Computed values

We ran DFT (PBEsol) on GeSi$_{3}$C$_{3}$ in R3m (at 2.5 GPa) and found that its electronic density of states near the Fermi level (within about 0.4 eV) is 0.197 states/eV per atom. When Au$_{4}$Zr in I4/m is calculated with MS1, the electronic density of states near the Fermi level (within about 0.2 eV) is 0.348 states/eV per atom. We ran WC on InHfTi in P4/nmm and found that its calculated energy gap is 0.00 eV. When Sr4Zr4O11 in Amm2 is calculated with DFT (PBEsol), the volume per atom is 14.5 Å3/atom. We ran DFT (PBEsol) on Cs2NaSmCl6 in Fm-3m and found that its unit-cell edge length a is 10.75 Å, its ρ is 3.488 g/cm^3, its mean distance to the closest neighbouring atom is 2.892 Å, its shortest bond length from Cl to its first coordination sphere is 2.658 Å and its distance from Cl to its farthest first-shell neighbor is 2.716 Å. Measurements on Cs2NaSmCl6 (Fm-3m) find a = 10.834 Å (X-ray powder diffraction). When Sr2LaTaO6 in R-3 is calculated with vdW-DF-C09, the calculated direct gap E$_{g}$,dir is 3.839 eV. We ran DFT (LDA) on AgZnTe2 in Amm2 and found that its electronic density of states near the Fermi level (within about 0.4 eV) is 0.536 states/eV per atom. When Sc$_{5}$GaInSb$_{7}$ in R3m (on the lattice of InGaAl5Sb7) is calculated with hybrid DFT (HSE06), the calculated direct gap E$_{g}$,dir is 1.129 eV. We ran MACE-MPA-0+D3(BJ) (machine-learned potential) on tetragonal GaAgS$_{2}$ (-0.8% biaxial strain in the (100) plane) and found that its strain energy per atom is 0.380 meV per atom and its avg. in-plane stress (+ = tension) is -0.365 GPa. We ran HSE06@PBE on Zn$_{2}$CdMgO$_{4}$ in Pm (+2% biaxial strain in the (010) plane) and found that its calculated direct gap E$_{g}$,dir is 2.307 eV. We ran DFT (LDA) on RbCs$_{3}$OI$_{2}$ in Immm (+2% biaxial strain in the (001) plane) and found that its strain energy per atom is 3.165 meV per atom and its avg. in-plane stress (+ = tension) is 0.625 GPa. We ran SevenNet-0 (machine-learned potential) on Rh$_{2}$Ni$_{6}$La$_{4}$SiGe$_{7}$ in I$\bar{4}$2m and found that its wavenumber of the lowest-lying optical phonon at the Brillouin zone centre (negative if imaginary) is 60.36 cm-1. We ran MS1 on Mo$_{2}$WTaS$_{8}$ in Cm (-3.6% biaxial strain in the (100) plane, other dimensions held) and found that its electronic density of states near the Fermi level (within about 0.4 eV) is 0.282 states/eV per atom. When CuMnAl$_{4}$ in P4/mmm is calculated with DFT (r2SCAN), the electronic density of states near the Fermi level (within about 0.2 eV) is 0.231 states/eV per atom. We ran DFT (r2SCAN) on InAs in Cmcm and found that its unit-cell edge length a is 5.745 Å, its b-axis lattice constant is 5.764 Å, its length of lattice vector c is 17.21 Å, its ρ is 6.636 g/cm^3 and its mean distance to the closest neighbouring atom is 2.696 Å. In experiments on InAs (zincblende, F-43m), the density is 5.667 g/cm³. When Mg$_{4}$RbSb$_{3}$ in P4/mmm is calculated with PBE0, the incompressibility is 23 GPa.